HfZr2CN2 (I4mm) by DFT-PBE => volume 12.3 Å³ per atom
TiSi5N8 (I-4) by PET-MAD-S 1.6 (machine-learned potential) => volume 10.1 Å³ per atom
ZrSi2O6 (C222) by MACE-MPA-0 (machine-learned potential) => volume 17.5 Å³ per atom
Cr4S3OBr4, two-dimensional (2D) nanosheet, +1% biaxial strain in its plane by DFT (LDA) (remark: doubtful) => ionization potential 5.73 eV
CuMnSb (I-4m2), +2% uniaxial strain along [110] by DFT-PBE => density of states within about 0.4 eV of the Fermi level 0.375 states/eV per atom, largest spin moment on one atom 3.945 μB, energy relative to the unstrained cell 0.977 meV/atom, uniaxial stress, positive in tension 0.956 GPa [experimental value: unstrained CuMnSb (cubic, F-43m): ordered moment 3.9 μB (for Mn, 4.2 K)]
body-centered cubic Ta by rSCAN => volume 18.1 Å³ per atom [experimental value: volume 18.01 Å³/atom (diffraction)]
Hf2SSe3 (P3m1), -1% biaxial strain in the (0001) plane by PBE+D3(BJ) (remark: without LO-TO splitting) => highest zone-center phonon frequency 307 cm⁻¹
orthorhombic tridymite (SiO2) (C2221) by MACE-MPA-0 (machine-learned potential) => volume 15.8 Å³ per atom [experimental value: volume 15.08 Å³/atom (diffraction)]